Calculated properties

compound	symmetry	case	measured	functional	remark	calculated energy band gap [eV]
HfPbO4	P-42_1m	lattice parameters set to HfSnO4 values	-	HSE06	-	3.2
CsInS2	R-3m	lattice parameters set to TlInS2 values	-	HSE06	-	3.3
Cs3KAu2AsP	Pm	-	-	HSE06	-	1.4
Ba2Sr2AsSbI2	P2/m	lattice parameters set to Ba2Sr2AsSbBr2 values	-	DD-RSH-CAM	-	1.7
Tl2LiYI6	Fm-3m	-	-	DSH	-	4.2
MnSbO2I	P2_1/m	lattice parameters set to CdSbO2I values	-	r2SCAN0	-	4.0
GeZr2S3Se3	P3m1	+1.5% biaxial strain in the (10-10) plane	-	LDA	-	0.0
HgZnSi2P4	I-4	-	-	rVV10	-	1.6
In2GaN3	P3m1	-	-	HSE06	-	0.9
Zn4TaPN6	Cm	lattice parameters set to Zn4AsPN6 values	-	HSE06	-	3.7
wurtzite gallium phosphide	-	biaxially strained by +0.75% in the (10-10) plane	GaP (wurtzite, P63mc): band gap = 2.13 eV (nanostructure, 4 K)	r2SCAN+D3(BJ)-ATM	-	1.7
BaMgO2	P4/nmm	at 16 gigapascals	-	HSE06	-	4.3
Mg2Cd3Se2Te3	Imm2	-	-	r2SCAN+D4	-	1.5
W2Ru	P4/mmm	-	-	HSE06	-	0.0
Au3Ag	Cmmm	-	-	PBEsol	-	0.0
NaSrInF6	P312	-	-	HSE06	doubtful: two programs disagree under PBEsol	7.8
Cu4TiTe4	I-42m	at 8 GPa	-	DSH	-	1.7
TiZrCGe	P-6m2	-	-	PBEsol+DMFT	-	0.0
Ba2ZnO3	Pnma	lattice parameters set to Sr2ZnO3 values	-	GW (G0W0 from r2SCAN)	-	3.9
FeNi4	Immm	biaxially strained by +3% in the (100) plane, cell otherwise fixed	-	HSE06	-	0.0
PbZn4Se2Te3	R3m	on the lattice of CdZn4Se2Te3	-	RS-DDH+SOC	-	1.4
sodium disulfide	Cmce	-	-	HSE06	-	3.0
Hf2NbRh6Zn3	Immm	-	-	HSEsol	-	0.0
Ca2BiSb2	Immm	biaxially strained by -1.2% in the (100) plane	-	PBEsol	-	0.0